Simulation summary

[PBEsol] PtSiGe (space group Pmn2₁, no. 31): V/N = 16.6 Å³ per atom
[r²SCAN] ordered Al₀.₅In₀.₅N (space group P4̄m2, no. 115): V/N = 12.8 Å³ per atom
[EAM (force field)] Zr₂MoAu (space group Fm3̄m, no. 225), biaxially strained by +3% in the (001) plane: V/N = 20.5 Å³ per atom
[PET-MAD-S 1.6 (machine-learned potential)] BaSrPt (space group I4mm, no. 107): V/N = 36.3 Å³ per atom
[r²SCAN+rVV10] WTlOI₂Br₂ (space group C2/m, no. 12): V/N = 28.5 Å³ per atom
[r²SCAN] orthorhombic Zr₃N₄: V/N = 12.4 Å³ per atom; vs expt.: Zr3N4 (I-43d): volume 10.94 Å³/atom (diffraction)
[LDA] LiAlGe (space group F-43m): V/N = 17.1 Å³ per atom; vs expt.: volume 17.81 Å³/atom (293 K, diffraction)
[HSE06] Sc₂S (space group I4/mmm, no. 139): V/N = 17.5 Å³ per atom